First-principles data

calcite-type ZnCO3
functional: PET-MAD (a learned potential that was trained on r2SCAN), at its own relaxed structure and not DFT's
mean atomic volume: 9 Å³ per atom
experiment: volume 9.39 Å³/atom (diffraction)

alpha-MnMoO4
functional: r2SCAN+U
remark: in its own antiferromagnetic order
net magnetization: 0.0 Bohr magnetons per atom

Cs2AgF4 (space group Cmce, no. 64)
functional: MS2
computed bandgap energy: 1.1 eV
experiment: Cs2AgF4 (phase not stated): optical gap 2.2 eV (charge-transfer absorption, optical absorption)

ThCr2Si2-type BaPd2As2
functional: LAK
mean atomic volume: 22 Å³ per atom

BaHo2CuO5 (space group Pnma, no. 62)
functional: HSE06+D3
ΔE_f: -3.0 eV per atom

Ba3Tb2P4S16 (space group Pbcn, no. 60)
functional: PBE
remark: 4f levels left out
computed bandgap energy: 2.4 eV

half-Heusler ErPdBi
functional: AM05
elastic stiffness c33: 145 GPa
elastic stiffness c44: 45.4 GPa
elastic stiffness c66: 45.4 GPa

Ti3SiC2 MAX phase
functional: PBE
ΔE_f: -0.8 eV per atom

Cs2AgBiBr6 (space group Fm-3m, no. 225)
functional: rVV10
bulk modulus B_0: 26 GPa
experiment: bulk modulus 27.3 GPa

CuAl2-type Mn2B
functional: r2SCAN+D3
mean atomic volume: 9 Å³ per atom
experiment: volume 9.29 Å³/atom (diffraction)

β-Ge3N4
functional: optB88-vdW
computed smallest valence-to-conduction band separation at the same k-point: 1.85 eV

Cs2PdSe8 (space group I4_1/acd, no. 142)
functional: RPBE
cell parameter a: 15.965 Å
unit-cell parameter c: 14.385 Å

B2 CsCl
functional: PBEsol
bulk modulus B_0: 18 GPa
experiment: bulk modulus 18.09 GPa (CsCl type, single crystal, 298 K, adiabatic, ultrasonic pulse)

Cs2MgSn3Se8 (space group P2_12_12_1, no. 19), geometry from r2SCAN plus rVV10 nonlocal correlation
functional: HSE06 with spin-orbit coupling
computed bandgap energy: 2.1 eV
experiment: band gap 1.92 eV (orthorhombic)

hexagonal WC (space group P-6m2, no. 187)
functional: BEEF-vdW
ΔE_f: -0.1 eV per atom
experiment: formation enthalpy -38 kJ/mol, or -0.197 eV/atom (298 K)

tetragonal TlInTe2 (space group I4/mcm, no. 140)
functional: vdW-DF-cx
ΔE_f: -0.3 eV per atom

rock-salt PbTe (space group Fm-3m)
functional: vdW-DF-cx
computed smallest valence-to-conduction band separation at the same k-point: 0.72 eV
experiment: smallest direct gap 0.32 eV (rocksalt, 300 K)

diamond-cubic Ge (space group Fd-3m, no. 227)
functional: LAK
longitudinal sound speed: 4.99 km s⁻¹
S-wave velocity V_S: 3.04 km s⁻¹
Θ_D: 345 K
experiment: longitudinal speed of sound 5400 m/s (low frequency), transverse speed of sound 3.1 km/s (293 K), Debye temperature 370 K (diamond, 0 K)

hexagonal La2O3 (space group P-3m1, no. 164)
functional: r2SCAN, Reuss's bound at 300 K
bulk modulus B_0: 111 GPa
experiment: bulk modulus 113 GPa (powder, high-pressure equation of state)

scacchite (MnCl2)
functional: rVV10
remark: in its own antiferromagnetic order
net magnetization: 0.0 Bohr magnetons per atom

NiWO4 (space group P2/c)
functional: BLYP
ε_s: 21
experiment: static permittivity 19.7 (298 K, epsilon33 component, 5-500 kHz)

calciotantite (CaTa4O11)
functional: revPBE
ε_s: 53
experiment: static permittivity 30 (in the basal plane, LCR meter)

lacunar spinel GaV4Se8 (space group F-43m, no. 216)
functional: rVV10
net magnetization: 0.4 Bohr magnetons per atom
experiment: GaV4Se8 (rhombohedral distorted lacunar spinel, R3m): saturation moment per atom 0.06538 μB (1.8 K, SQUID magnetometry)

body-centered cubic Ag3PO4
functional: r2SCANh
mean atomic volume: 14 Å³ per atom
experiment: volume 13.68 Å³/atom (diffraction)

Heusler Ni2TiGa (space group Fm-3m, no. 225)
functional: B3LYP
net magnetization: 0.2 Bohr magnetons per atom

ScF3 (space group Pm-3m, no. 221)
functional: PBE0
ion-clamped dielectric constant: 2.01

Ni2SiO4 (space group Fd-3m, no. 227)
functional: r2SCAN
elastic stiffness c33: 380 GPa
elastic stiffness c44: 105 GPa
elastic stiffness c66: 105 GPa
experiment: C44 106 GPa (single crystal, 293 K, Brillouin spectroscopy)

tetragonal SrMoO4
functional: PBE
highest Γ phonon frequency (with NAC): 884 cm^-1

Ba2GdInTe5 (space group Cmc21)
functional: rev-vdW-DF2
cell parameter a: 4.567 Å
unit-cell parameter b: 20.209 Å
unit-cell parameter c: 14.105 Å
experiment: a = 4.501 Å (153 K, X-ray diffraction, on the paper's own axes)

spinel MnFe2O4 (space group Fd-3m)
functional: RPBE
mean atomic volume: 11 Å³ per atom
experiment: volume 10.96 Å³/atom (diffraction)

α-AgGaO2 (space group R-3m)
functional: BEEF-vdW
mean atomic volume: 13 Å³ per atom
experiment: AgGaO2 (Pna21): volume 13.59 Å³/atom (293 K, diffraction)

sulvanite Cu3NbSe4 (space group P-43m, no. 215)
functional: r2SCAN
mean atomic volume: 23 Å³ per atom